formula  space group  system  measured  theory  remark  result
monoclinic ordered Ba₀.₅Ca₀.₅N₆  Pm  -  -  GGA-PBEsol  -  mean electronic dielectric constant ε∞ 3.238; direction-averaged n(0) 1.799
InGaAl3As5  R3m  -  -  DFT-LDA  -  atomic volume 23.3 Å^3/atom
BeCu2SiS4  I-42m  -  -  DFT-LDA  -  atomic volume 15.9 Å^3/atom
hexagonal ZnCoLa  P-6m2  -  -  r²SCAN  -  calculated energy gap 0.00 eV
orthorhombic GaV₅  Cmmm  -  -  GGA-PBEsol  -  D(E) averaged from about 0.2 eV below to about 0.2 eV above EF 1.002 states/eV per atom; G_Hill 60.99 GPa; E_Hill 164.9 GPa; isotropic Poisson ratio (VRH) 0.352; isotropic aggregate VP 6.240 km s⁻¹; polycrystalline transverse sound velocity 2.984 km s⁻¹
trigonal Se  P3₁21  -  volume 27.10 Å³/atom (diffraction)  DFT-LDA  -  atomic volume 22.9 Å^3/atom
rhombohedral AlGaIn₃Sb₅  R3m  +1.5% shear deformation between [0001] and [1-100]  -  HSE  -  calculated lowest direct bandgap 0.329 eV; elastic strain energy 0.545 meV atom⁻¹; shear stress 0.356 GPa
KAgAsCl6  C2  -  -  optB88-vdW  -  formation energy from the elements -1.05 eV/atom
AlRhPdZn  F-43m  -  -  optB88-vdW  -  atomic volume 14.0 Å^3/atom
rhombohedral BeRbK₃P₂  R3m  -  -  HSE  doubtful: it includes the strain energy of another functional's geometry  ΔH_mix relative to Rb₄BeP₂ (R-3m) and K₄BeP₂ (R-3m) 5.478 meV atom⁻¹
In2AlP2As  P-3m1  -  -  r²SCAN  -  D(E) averaged from about 0.2 eV below to about 0.2 eV above EF 0.404 states/eV per atom
cubic perovskite MgCsCl₃  -  -  -  SevenNet-0 (machine-learned potential)  -  formation energy from the elements -2.00 eV/atom